Simulation summary

HSE06 predicts that Ba2ZnO3 (P-3m1) has a calculated direct band gap of 3.708 eV.
GW (G0W0@HSE06) predicts that CoAsO4 (P2/m) has a calculated direct band gap of 4.652 eV.
Experiment gives unstrained Bi2Te3 (R-3m) a smallest direct gap of 0.18 eV. r2SCAN predicts that Bi2Te3 (Fdd2) (+2% biaxial strain in the (100) plane) has a calculated direct band gap of 0.688 eV.
In the lab, ZnS (sphalerite, F-43m) shows a band gap of 3.6 eV (at Γ). HSE06 gives 15R-ZnS a calculated direct band gap of 3.307 eV and an energy relative to the P3m1 phase of 0.06 meV/atom.
DSH predicts that C4H5N3O5 (P-1) has a calculated direct band gap of 5.447 eV.
RS-DDH gives HfTiMo2O10 (P-1) (+2.4% uniaxial strain along [001], other dimensions held) a calculated direct band gap of 4.284 eV.
HSE06 predicts that Cs2NaCoC6N6 (Fm-3m) has a calculated direct band gap of 6.868 eV and an orientationally averaged effective hole mass (harmonic average) of 4.864 mₑ.
LAK predicts that TiOF2 (Cmmm) (on the lattice of NbOF2) has a calculated direct band gap of 2.051 eV.
HSEsol gives Ba2YAgO4 (P4/mmm) (at 10 GPa) a calculated direct band gap of 2.913 eV.
In the lab, SrNb2O6 (P21/c) shows a band gap of 4.18 eV (powder, UV-vis diffuse reflectance absorption edge). PBEsol predicts that SrNb2O6 (Pbcn) has a calculated direct band gap of 3.781 eV.
HSE06 gives SrCa2Tl4O9 (R32) a calculated direct band gap of 1.198 eV.
rev-vdW-DF2 predicts that W2MoSe6 (P-6m2) (at 0.5 GPa) has a calculated direct band gap of 1.299 eV.
evGW0@r2SCAN predicts that Pb2HfZrO6 (P4/mmm) has a calculated direct band gap of 2.441 eV.
GLLB-SC gives PPbF7 (P-1) a calculated direct band gap of 8.913 eV.
HSE06 predicts that Cu2ZnGeSTe3 (Cm) (+2.4% biaxial strain in the (001) plane, other dimensions held) (remark: doubtful) has a calculated direct band gap of 0.550 eV.
TASK gives a nanosheet of GeSc2Se4 a calculated direct band gap of 1.012 eV.
HSE06+D3 predicts that Hf2Pt3SSe9 (Cm) has a calculated direct band gap of 1.350 eV.
HSE06 predicts that ThCuNO (P4/nmm) has a calculated direct band gap of 1.462 eV and a median of the optical transition energies of 6.179 eV.
r2SCAN predicts that Ag2Se3 (Fdd2) has a calculated direct band gap of 0.855 eV.
HSE06 predicts that Ag2PbMo2O8 (R-3m) has a calculated direct band gap of 3.893 eV.
HSE06+D3 gives C6H11NSe5 (P1) (at 2 GPa) a calculated direct band gap of 2.303 eV.
SCAN0 predicts that C16H12N8Se2 (P-1) has a calculated direct band gap of 3.746 eV.
mBJ predicts that MgCu2SiSe4 (Pmn21) (-0.5% uniaxial strain along [010]) has a calculated direct band gap of 1.670 eV.
DD-r2SCANH predicts that Zn2B2SiO7 (P-421m) has a calculated direct band gap of 7.063 eV.